DFT results

Compound & Symmetry & System & measured & Theory & Remark & Computed smallest direct gap [eV] \\
\hline
cubic perovskite cesium calcium fluoride & - & - & - & PBE0@PBE & - & 10.22 \\
SnSi$_{3}$ & P$\bar{4}$m2, tetragonal & - & - & HSE06 hybrid DFT & - & 1.053 \\
GeSi$_{4}$C$_{7}$ & P$\bar{6}$, hexagonal & applied [11$\bar{2}$0]–[1$\bar{1}$00] shear of +2.25% & - & PBE+D3(BJ) & - & 0.292 \\
rhombohedral bismuth(III) selenide & R$\bar{3}$m, rhombohedral & - & band gap = 0.28 eV (tetradymite type) & PBE0@PBE & - & 0.970 \\
BeZnO2 & P3m1 & -0.75% biaxial strain in the (0001) plane & - & PBE0@PBE & - & 4.657 \\
Cd$_{2}$MgSeTe$_{2}$ & P3m1, trigonal & (0001)-plane biaxial strain: -1% & - & PBE0@PBE & - & 1.849 \\
HfSSe & P3m1, trigonal & - & - & LDA (VWN) & - & 1.435 \\
tetragonal LiH$_{2}$N & - & - & - & HSE06 hybrid DFT & - & 5.146 \\
Zn$_{2}$PBr & R3m, rhombohedral & - & - & r²SCAN+rVV10 & - & 0.254 \\
HfZrO4 & P-421m & - & - & HSE06+D3(BJ) & - & 5.488 \\
Ge$_{2}$ZrSnO$_{6}$ & R3m, rhombohedral & - & - & MS2 & - & 3.007 \\
InScO$_{3}$ & C2/m, monoclinic & (010)-plane biaxial strain: +2% & - & GGA-PBE & - & 2.647 \\
Rb2MgZnF6 & P4/mmm & +1.5% biaxial strain in the (001) plane, other dimensions held & - & HSE06@PBE & - & 8.008 \\
yttrium orthoaluminate & R$\bar{3}$c, rhombohedral & - & - & GGA-PBE & - & 5.208 \\
Sn$_{2}$Ge$_{3}$SeTe$_{4}$ & Cm, monoclinic & - & - & DFT-LDA & - & 0.285 \\
sylvite (potassium chloride) & - & - & band gap = 8.7 eV (single crystal, direct) & B3PW91 & - & 6.932 \\
cadmium sulphide & P3m1, trigonal & - & CdS (P63mc): band gap = 2.42 eV & HSE06@PBE & - & 1.924 \\
WMoO$_{6}$ & I4/mmm, tetragonal & - & - & HSE06@PBE & - & 1.833 \\
MgLaYO$_{4}$ & I4mm, tetragonal & - & - & HSE06@PBE & - & 4.669 \\
SnSi$_{2}$O$_{6}$ & C2, monoclinic & (001)-plane biaxial strain: -0.8% & - & vdW-DF-cx & - & 3.264 \\
Li$_{3}$BiS$_{3}$ & R3c, rhombohedral & pressurized to 10 GPa & - & HSE03 & - & 2.901 \\
PbGeO3 & R32 & - & - & r2SCAN meta-GGA & - & 1.346 \\
Cs$_{2}$BiAsO$_{4}$ & C2, monoclinic & with the lattice vectors of Cs$_{2}$BiSbO$_{4}$ & - & HSE06 hybrid DFT & - & 3.355 \\
zinc-blende gallium antimonide & F$\bar{4}$3m, cubic & under uniaxial strain of +3% in the [110] direction, other dimensions fixed & unstrained GaSb (zincblende, F-43m): band gap = 0.73 eV (300 K) & r²SCAN+D3(BJ) & doubtful: the gap is so narrow that the bands may be crossed or inverted & 0.020 \\